First-principles data

compound; space group; case; functional; remark; EA [eV]; experiment
(100) AlSc₄N₅ surface; I4/m; 6.9 Å film; DFT (PBEsol); -; 2.65; -
Ge5SiAsP5; Cm; sheet, 1 layer; PBEsol+D3(BJ); doubtful; 4.13; -
CsCl-type CsI; Pm-3m; (110) surface, 6.6 Å film; DFT (PBE); -; 1.60; CsI (Pm-3m): electron affinity = 0.1 eV
(112̄0) GeSiCSn surface; R3m; 7.5 Å film; PBE+D3; -; 4.33; -
(110) rock-salt LiCl surface; -; 3.6 Å film; DFT (PBE); -; 1.83; -
(001) GeTe surface; Pnma; 4.3 Å film; DFT (LDA); -; 4.01; GeTe (R3m): electron affinity = 4.2 eV (2e+20 carriers per cm³, from Al-Al2O3-GeTe junction, tunnelling)
(010) BiSbSTe₂ surface; C2/m; 8.4 Å film; DFT (PBEsol); -; 4.10; -
HfZr₂SnS₈; Cm; freestanding sheet, 2 layers; DFT (LDA); -; 5.82; -
InGaNAs; R3m; (11-20) surface, 7.2 Å film; DFT (PBEsol); -; 4.37; -
(001) c-Si surface; -; 10.9 Å film, hydrogen-capped; DFT (PBE); -; 3.84; -
Sb₂S₃; R3̄m; freestanding sheet, 1 layer; DFT (LDA); -; 5.41; -
AlN; -; freestanding sheet; DFT (PBE); -; 2.43; -
CuPN2; I-42d; (110) surface, 4.6 Å film; PBE+D3(BJ); -; 4.07; -
(001) LiAlO₂ surface; P4₁2₁2; 7.8 Å film; DFT (PBEsol); -; 2.56; -
(100) SnSiO₄ surface; Pmn2₁; 6.0 Å film; RPBE; -; 6.00; -
alpha-GeSe; Pnma; freestanding sheet, 4 layers; HSE06@PBE; -; 3.49; GeSe (Pnma): electron affinity = 4.27 eV (ionisation energy less the band gap)
(110) chalcopyrite CuGaSe₂ surface; -; 7.9 Å film; DFT (r2SCAN); -; 3.90; CuGaSe2 (I-42d): electron affinity = 4 eV
InGaSe₂; P3̄m1; freestanding sheet, 2 layers; DFT (LDA); -; 4.76; -
Sb₂Se₃; Pnma; freestanding sheet, 3 layers; PBE+D3(BJ); -; 4.20; Sb2Se3 (Pnma): electron affinity = 4.15 eV
InI; -; freestanding sheet; rSCAN; -; 2.71; -
(112̄0) trigonal LiNbO₃ surface; -; 10.4 Å film; DFT (PBE); -; 3.53; LiNbO3 (R3c): electron affinity = 1.5 eV
(112̄0) Ga₂AlAs₃ surface; P3m1; 10.2 Å film; DFT (PBE); -; 4.23; -
HgSbSeS2; -; sheet; HSE06@PBE; -; 4.52; -
(100) In₃P₂Sb surface; I4̄m2; 4.3 Å film; hybrid DFT (HSE06); -; 3.34; -